Calculated properties

Ag₂HfBr₂Cl₄ (#12); PET-OMAD-S+D3(BJ) (machine-learned potential); K0 23 GPa
Cd₂ZnTe₃ (#36); DFT (PBEsol); average volume per atom 32.0 Å³ per atom
Y₃Tl₃ZrTe₈ (#166); DFT (PBEsol); theoretical energy gap 0.00 eV
Fr₂Au₆Se₃S (#8); PET-MAD-S 1.6 (machine-learned potential); ΔHf -0.52 eV/atom
La₂PtAu (#166); PET-OMat-S (machine-learned potential); ΔHf -0.99 eV/atom
Pd3Ag (Pm-3m), -2.25% biaxial strain in the (001) plane; hybrid DFT (HSE06); theoretical energy gap 0.00 eV
AgAu₅Cd₂ (#139); hybrid DFT (HSE06); DOS within ~0.2 eV of EF 0.236 states/eV per atom
C₃Si₇ (#44); DFT (PBEsol) (remark: without LO-TO splitting); ω_max(Γ) 824 cm^-1
LaRh2B2N (I4/mmm); WC; theoretical energy gap 0.00 eV
Sr₂Li₂CoO₂S₂ (#139); DFT (PBEsol); net spin moment 0.21 μB per atom
MgCu₂SnSSe₃ (#8); PET-OMat-S (machine-learned potential); average volume per atom 23.7 Å³ per atom
YSc₃As₃S (#38); PET-OMAD-S (machine-learned potential); ΔHf -1.63 eV/atom
HfPt₂S₄Se₂ (#164); hybrid DFT (HSE06); theoretical energy gap 1.23 eV
Ca3LaFe4C4 (I4mm); MACE-MPA-0 (machine-learned potential); average volume per atom 16.7 Å³ per atom
ZrMoN (P4/nmm), at 16 GPa; optB88-vdW; DOS within ~0.2 eV of EF 0.411 states/eV per atom
ZrSnPtS₆ (#156), sheared by +1.5% between the [11-20] and [1-100] axes; HSE06+D3(BJ); lowest zone-center optical phonon frequency (negative if imaginary) 30.87 cm^-1
Nb₃Ru₆InGa₂ (#71); PET-OMAD-S (machine-learned potential); polycrystalline transverse sound velocity 3.246 km s⁻¹; elastic-constant Debye temperature TD 439.0 K
tetragonal rutile tin dioxide, +2.4% uniaxial strain parallel to [100]; DSH; theoretical energy gap 4.06 eV; vs experiment: unstrained SnO2 (P42/mnm): band gap 3.6 eV (0 K)
InB₄NAs₄ (#160); DFT (PBEsol) (remark: without LO-TO splitting); ω_max(Γ) 954 cm^-1
LaCdGa₂Al (#119); DFT (PBEsol) (remark: without LO-TO splitting); ω_max(Γ) 245 cm^-1
Mg₄PdIn (#97); hybrid DFT (HSE06); ΔHf -0.33 eV/atom
Fe₃CoSn₈ (#89); DFT (r2SCAN); average volume per atom 19.2 Å³ per atom
TiAg (#51); DFT (PBEsol); average volume per atom 16.3 Å³ per atom; vs experiment: TiAg (P4/mmm): volume 17.17 Å³/atom (diffraction)
rock-salt sodium fluoride (#225), biaxial ε∥ = +1.5%, (111) plane; LDA (VWN); theoretical direct band gap 6.002 eV; vs experiment: unstrained NaF (Fm-3m): band gap 11.5 eV (approximate value)